LiEuH3 (Pm-3m): calculated and measured properties

Lattice constant a: calculated: PBEsol 3.653 Å | measured: 3.796 Å (inverse perovskite, X-ray diffraction); 3.788 Å (diffraction)
Volume: calculated: PBE 10.27 Å³/atom; r2SCAN 10.29 Å³/atom; HSE06 10.56 Å³/atom; r2SCAN+rVV10 10.14 Å³/atom | measured: 10.87 Å³/atom (diffraction)